First-principles data

[r²SCAN+D4] Hg2AsI (space group Pmma): computed band gap = 0.5 eV
[r²SCAN+rVV10] TaHg2In3Se2 (space group P-6m2): share of sunlight that a flat surface absorbs = 29 %, plasmonic quality −ε1/ε2 at 633 nm = 0.43, reflectance at 633 nm = 72 %, transmittance of daylight through a film 10 nm thick = 19 %, contrast of the reflectance between polarisations at 633 nm = 0 points
[r2SCAN] Li2CdSb (space group Fm-3m): spin polarisation of the current, negative for the minority spin = 0.0 %, lowest plasma frequency of any direction = 6.44 eV, highest plasma frequency of any direction = 6.44 eV, resistivity times mean free path = 14.1 10⁻¹⁶ Ω m², resistivity times mean free path, along the best axis = 14.1 10⁻¹⁶ Ω m², resistivity times mean free path, along the worst axis = 14.1 10⁻¹⁶ Ω m²
[r²SCAN with independent particles and HSE06's gap, at 589 nm] CaTa2O6 (calcium metatantalate) (space group P-31m), gap: HSE06, wavelength: 589, thickness: 500: refractive index at 589 nm, if that lies below the direct gap = 2.02, birefringence at 589 nm, if that lies below the direct gap = 0.146
[r²SCAN, for the best-conducting or the mean polarisation] SrMg3Pd (space group P4/mbm): energy of the lowest plasmon for the best-conducting or the mean polarisation = 8.76 eV
[r²SCAN+rVV10] Pb2BrCl3 (space group R3m) (remark: without LO-TO splitting): highest zone-center phonon frequency = 176 cm-1
[a symmetry test for polarity (on r²SCAN+rVV10's structure)] NaBaBi (space group P-62m): ideal switching field = 0.0 MV/cm, ideal switching field over the depolarising field P/ε0 = 0.0 %, depth of the polar well as a share of the barrier = 0.0 %
[r2SCAN] Li4Sr3Si2N6 (space group C2/m): volume = 12 Å³/atom
[r2SCAN] LaTiNbO6 (space group Pna2_1): volume = 13 Å³/atom
[r²SCAN+rVV10] Sn3Ir2Te3 (space group R-3), spin-unpolarized: volume = 26 Å³/atom
[r²SCAN+rVV10] Li16Nd5S4Cl23 (space group F-43m): formation energy = -2.2 eV/atom
[r2SCAN] PtO2 (platinum dioxide) (space group C2/m): computed band gap = 1.0 eV; vs experiment: PtO2 (P-3m1): band gap 1.8 eV (nanostructure, quoted from Jin et al.)
[r²SCAN+D3] SrGaSiH (space group P-3m1): computed Kane energy of the transition across the least direct gap = 1.66 eV
[r2SCAN] CaPd2Al2 (space group I4/mmm): volume = 19 Å³/atom
[r2SCAN] Na9Sn4 (space group P6_3/mmc): volume = 28 Å³/atom; vs experiment: Na9Sn4 (Cmcm): volume 28.99 Å³/atom (diffraction)
[r2SCAN] CsKTeSe2 (space group Cmc2_1): formation energy = -1.0 eV/atom
[HSE06] RbVO2F2 (space group Amm2): computed least direct gap = 4.50 eV
[r2SCAN] Mg2Ir3Si (space group Cmcm), spin-unpolarized: density = 11.75 g/cm³, cohesive energy = 5.50 eV/atom, states at Fermi level = 0.38 per eV per atom
[r2SCAN] La2NiFeO6 (space group C2/m): formation energy = -2.6 eV/atom
[HSE06] FrLaO2 (space group Pna2_1) (remark: without LO-TO splitting): highest zone-center phonon frequency = 623 cm-1
[DD-r²SCANH with spin-orbit coupling] Li2Mg2In3P5 (space group I-4m2): computed band gap = 2.1 eV
[r2SCAN] SiIBr (space group Pnma): electronic permittivity = 4.08
[vdW-DF3-opt2] NbMoS4 (space group P-6m2): volume = 18 Å³/atom
[r²SCAN with spin-orbit coupling] rhombohedral Bi2Te3 (space group R-3m): inversion energy by r2SCAN (negative if inverted) = -0.44 eV